{"formula": "HgInGaTe4", "sg": "I-4", "case": "Cd substituting for In, 1 in 5", "xc": "r²SCAN", "substitution energy E_sub [eV]": 0.76}
{"formula": "SnSi2GeO8", "sg": "C2", "xc": "HSE06@PBE", "calculated band-gap energy [eV]": 5.28}
{"formula": "(110) ZnRuB4 surface", "sg": "Pmm2", "case": "9.8 Å slab", "xc": "PBE", "work function φ [eV]": 4.26}
{"formula": "Si3Ge", "sg": "P-4m2", "xc": "revTPSS", "volume [Å³ per atom]": 20.8}
{"formula": "(110) Ni2CoFe surface", "sg": "P4mm", "case": "3.5 Å slab", "xc": "MEAM (force field)", "surface energy σ [J/m^2]": 2.01}
{"formula": "(010) Ni2SiGe surface", "sg": "Pmc21", "case": "17.3 Å slab", "xc": "MACE-MPA-0 (machine-learned potential)", "surface energy σ [J/m^2]": 1.86}
{"formula": "AlGa3As3Sb", "sg": "P3m1", "xc": "PET-OMAD-S (machine-learned potential)", "C44 [GPa]": 27.81, "Voigt-Reuss-Hill Poisson ratio ν_VRH": 0.268, "theoretical Vickers hardness (Hv, empirical model) [GPa]": 4.924, "longitudinal sound speed in the polycrystalline material [km/s]": 4.531, "S-wave velocity of the polycrystalline material [km/s]": 2.552, "Debye temperature from elastic constants [K]": 292.4}
{"formula": "(010) InSc4N5 surface", "sg": "Immm", "case": "6.8 Å slab", "xc": "rev-vdW-DF2", "remark": "doubtful: it includes the strain energy of another functional's geometry", "surface energy σ [J/m^2]": 1.36}
{"formula": "TaLaO4", "sg": "P2/c", "xc": "PBEsol", "calculated band-gap energy [eV]": 3.91}
{"formula": "AlBN2", "sg": "P3m1", "case": "(11-20) surface, 7.1 Å film", "xc": "r2SCAN+rVV10", "ionisation energy [eV]": 5.17}
{"formula": "(110) GaP surface", "case": "9.6 Å slab", "xc": "PBEsol+D3", "ionisation energy [eV]": 5.33, "experiment": "ionisation energy = 5.95 eV ((110) face)"}
{"formula": "Cr3Ge", "sg": "Pm-3n", "xc": "optB88-vdW", "DOS near EF (about ±0.4 eV) [states/eV per atom]": 0.801}
{"formula": "Zn4S3Se", "sg": "P3m1", "xc": "PBEsol+D3", "calculated max. energy gap near EF [eV]": 1.525, "calculated E_gap (HOMO-LUMO) [eV]": 1.525}
{"formula": "Ru2NbTi", "sg": "P4/mmm", "xc": "MACE-MPA-0 (machine-learned potential)", "compression modulus [GPa]": 221}
{"formula": "(11-20) TiS surface", "sg": "P-6m2", "case": "6.5 Å slab", "xc": "LDA", "work function φ [eV]": 3.86}
{"formula": "Hf3Zr3N4O6", "sg": "Cm", "case": "neutral Zr vacancy (site 3 of 3), 32-atom cell, from the pure elements", "xc": "PBE", "ΔEf [eV]": 12.67}